Within vdW-DF-cx, Ba2YCu3O7 in Pmmm is found to have a single-crystal elastic constant C33 of 175 GPa, a single-crystal elastic constant C44 of 55.4 GPa and a single-crystal elastic constant C66 of 89.7 GPa. Within HSE06 with spin-orbit coupling, LiBaB₉O₁₅ in R-3c, rhombohedral (structure from r2SCAN relaxation) is found to have a calculated electronic band gap of 7.43 eV. dolomite CaMg(CO3)2 in R-3 was studied in B3LYP, where its calculated electronic band gap equals 7.44 eV. Within rVV10, tetragonal rutile SnO₂ is found to have an isotropic modulus of rigidity of 80.5 GPa, an aggregate Young's modulus of 209 GPa, a ν_iso of 0.297, a single-crystal elastic constant C11 of 207 GPa, a single-crystal elastic constant C12 of 148 GPa and a single-crystal elastic constant C13 of 125 GPa. Measurements on it find a shear modulus of 98 GPa (polycrystal, 293 K), a Young's modulus of 230 GPa (typical, dense ceramic), a Poisson's ratio of 0.29 (298 K), a C11 of 261.7 GPa (single crystal), a C12 of 177.2 GPa (single crystal) and a C13 of 155.5 GPa (cassiterite (rutile structure), 298 K). Ba3Gd2P4S16 in Pbcn was studied in HSE06+D3, where its volume per atom equals 23.9 A^3/atom. Experimentally, it has a volume of 24.87 Å³/atom (293 K, diffraction). Within optB86b-vdW, Li2In2GeSe6 in Cc is found to have a volume per atom of 25.9 A^3/atom. Experiment gives it a volume of 25.68 Å³/atom (296 K, diffraction). h-YInO₃ was studied in PBE+D3, where its volume per atom equals 14.1 A^3/atom. As measured, it has a volume of 13.86 Å³/atom (diffraction). PrB₆ in Pm-3m, cubic was studied in vdW-DF-cx, where its lattice parameter a equals 4.137 Å. Experimentally, it has a = 4.13 Å (cubic, X-ray diffraction).